SnVZr (P4/nmm) / OFR2 / volume 19.2 Å³ per atom
SnSe$_{2}$ (I-42d) / PET-OMat-S (machine-learned potential) / volume 34.5 Å³ per atom; vs lab value: SnSe2 (P-3m1): volume 25.73 Å³/atom (diffraction)
Ga$_{3}$B$_{2}$P$_{3}$Sb$_{2}$ (R3m), (0001) in-plane biaxial strain of -0.5% / GGA-PBEsol / volume 19.1 Å³ per atom
Hg$_{2}$Zn$_{2}$SeTe$_{3}$ (P3m1) / HISS / volume 30.1 Å³ per atom
GaSc$_{3}$N$_{4}$ (Pmmm), (010) in-plane biaxial strain of +0.8% / GGA-PBEsol / volume 10.9 Å³ per atom
IrBa$_{2}$O$_{4}$ (I4/mmm), (110) in-plane biaxial strain of +1% / PET-MAD-S 1.6 (machine-learned potential) / volume 15.5 Å³ per atom
ω-Nb (P6/mmm), +1.5% uniaxial deformation along [1-100] / PET-OMAD-S (machine-learned potential) / volume 18.0 Å³ per atom; vs lab value: unstrained Nb (Im-3m): volume 17.98 Å³/atom (diffraction)
LaYO4 (P1) / r²SCAN / volume 14.2 Å³ per atom
ZrSi (F-43m) / optPBE-vdW / volume 28.5 Å³ per atom; vs lab value: ZrSi (Cmcm): volume 17.49 Å³/atom (diffraction)
Ba5In (P4/mmm), +2.4% biaxial strain in the (100) plane / MACE-MPA-0 (machine-learned potential) / volume 56.6 Å³ per atom
Y$_{2}$MgGeO$_{6}$ (R-3) / r²SCAN / volume 10.9 Å³ per atom
ZnCd$_{3}$Se$_{3}$Te (Cm), +1.5% uniaxial deformation along [100] / MACE-MPA-0 (machine-learned potential) / volume 30.2 Å³ per atom
arsenopyrite-type FeSbS / PET-OMat-S (machine-learned potential) / volume 16.6 Å³ per atom; vs lab value: volume 16.59 Å³/atom (diffraction)
Sn$_{2}$YN$_{3}$ (I4/mmm) / r²SCAN / volume 14.4 Å³ per atom
In$_{2}$CdMg$_{9}$ (P-3m1) / HISS / volume 22.4 Å³ per atom
Pb$_{6}$Se$_{3}$TeS$_{2}$ (C2/m) / r²SCAN / volume 29.4 Å³ per atom
ScY$_{2}$Li$_{3}$S$_{3}$Te$_{3}$ (P31m) / GGA-PBEsol / volume 24.9 Å³ per atom
M-type TaLuO$_{4}$, (001) in-plane biaxial strain of -0.8% / r²SCAN / volume 11.7 Å³ per atom; vs lab value: unstrained TaLuO4 (P2/c): volume 11.92 Å³/atom (diffraction)
ZrK$_{2}$O$_{3}$ (Cmmm) / r²SCAN / volume 16.0 Å³ per atom; vs lab value: ZrK2O3 (Pnma): volume 18.20 Å³/atom (diffraction)
SnLaMg (I4/mmm) / SevenNet-0 (machine-learned potential) / volume 29.0 Å³ per atom
Ag (Fm-3m), -0.75% biaxial strain in the (110) plane / SCC-DFTB (tight binding) / volume 19.2 Å³ per atom; vs lab value: unstrained Ag (Fm-3m): volume 17.05 Å³/atom (293 K, diffraction)
B$_{2}$NAs (Pmn2$_{1}$) / PET-OMAD-S (machine-learned potential) / volume 9.4 Å³ per atom
Ba2ScRuO6 (Fm-3m) / HSE (remark: not the ground state) / volume 13.3 Å³ per atom
Ga$_{2}$Al$_{2}$PBi$_{3}$ (R3m) / r²SCAN / volume 29.1 Å³ per atom